| Crystal | Symmetry | Case | measured | Method | Remark | Calculated bandgap energy [eV] |
|---|---|---|---|---|---|---|
| cubic Sr₂MgWO₆ | - | - | Sr2MgWO6 (I4/m): optical gap 3.6 eV (at room temperature, from the onset of optical absorption) | r2SCAN meta-GGA | - | 3.26 |
| K₄Cd₂CS₂ | P4/mmm, No. 123 | at 1.5 GPa | - | DFT (PBE) | - | 0.00 |
| BiScAl₂O₆ | R3, No. 146 | - | - | HSE06 hybrid DFT | - | 4.13 |
| MoHf₂C₃ | P6₃mc, No. 186 | - | - | DFT (PBEsol) | - | 0.00 |
| TiNbCo4 | F-43m | +3.6% biaxial strain in the (111) plane | - | DFT (PBEsol) | - | 0.00 |
| InGaPAs | R3m | +1.5% biaxial strain in the (0001) plane | - | GW (G0W0@PBEsol) | doubtful: the gap is so narrow that the bands may be crossed or inverted | 0.07 |
| Hf2ZrSiO8 | I-4m2 | +1.5% biaxial strain in the (001) plane, other dimensions held | - | HSE06 hybrid DFT | - | 5.93 |
| GeSb2Te4 | - | sheet | - | HSE06@PBE | - | 0.76 |
| Sn7Si | P3m1 | +1.5% biaxial strain in the (0001) plane | - | AM05 | - | 0.00 |
| MoSeTe | P3m1, No. 156 | P3m1 order with 7% unlike pairs | - | PBE0 | - | 1.54 |
| O3-NaRhO₂ | - | -1.5% biaxial strain in the (0001) plane | unstrained NaRhO2 (R-3m): band gap 1.8 eV (298 K, UV-vis diffuse reflectance) | DFT-LDA | - | 1.21 |
| Ba₃Sn₂TiO₉ | P4/mmm, No. 123 | -0.8% biaxial strain in the (100) plane | - | r2SCAN meta-GGA | - | 2.27 |
| Bi2InGaO6 | P-6m2 | at 3 GPa | - | PBE0@PBE | - | 3.01 |
| L21 Ni₂MnSn | - | +1.6% biaxial strain in the (111) plane | - | BLYP | - | 0.00 |
| TiSSe | P3m1, No. 156 | on the lattice of SnSSe | - | DFT-LDA | doubtful: the gap is so narrow that the bands may be crossed or inverted | 0.14 |
| alpha-quartz SiO2 | P3121 | - | band gap 9.0 eV (quartz, approximate) | B3LYP | - | 7.95 |
| YPdSn | F-43m | - | - | DFT (PBEsol) | - | 0.00 |
| SnO₂ | P3₂21, No. 154 | - | SnO2 (P42/mnm): band gap 3.6 eV (n-type) | WC | - | 1.82 |
| LaYO₃ | P3m1, No. 156 | at 7.5 GPa | - | vdW-DF-cx | - | 4.03 |
| Mg₂AsBr | R3m, No. 160 | at 2 GPa | - | GW (G0W0@PBE) | - | 0.88 |
| CdZn6O7 | C2/m | - | - | r2SCAN meta-GGA | - | 1.01 |
| In₅AlP₃As₃ | P3m1, No. 156 | +1.8% shear strain between [11-20] and [1-100] | - | DFT (PBEsol) | - | 0.24 |
| Zr₄Al₃C₆ | P6₃/mmc, No. 194 | +3.6% shear strain between [0001] and [11-20] | - | DFT (PBE) | - | 0.00 |
| SnSSe | - | 2D slab, +1.5% biaxial strain in its plane | - | HSE06@PBE | - | 1.71 |
| double perovskite LiSr₂ReO₆ | Fm3̄m, No. 225 | +1% uniaxial strain along [111] | - | r2SCAN+SOC | - | 2.10 |
| B3 AlP | - | +2.4% biaxial strain in the (110) plane | unstrained AlP (zincblende, F-43m): band gap 2.45 eV (298 K, indirect) | HSE06 hybrid DFT | - | 2.20 |
| LiSb | P4/mmm, No. 123 | - | - | vdW-DF | - | 0.00 |
| Ca₂HfSnO₆ | I4/m, No. 87 | on the lattice of Sr2HfSnO6 | - | r2SCAN meta-GGA | - | 4.15 |
| Cs2Sn4Cl5Br5 | Cm | -1.2% uniaxial strain along [100] | - | HSE06@PBE | - | 3.76 |
| Al₃Ge₂ | P4/mbm, No. 127 | - | - | DFT (PBE) | - | 0.00 |
| RhCu3 | Cmmm | +1.5% biaxial strain in the (001) plane | - | DFT-LDA | - | 0.00 |
| wurtzite CdTe | - | - | CdTe (P63mc): band gap 1.47 eV (film, UV-Vis absorption) | HSE06 hybrid DFT | - | 1.17 |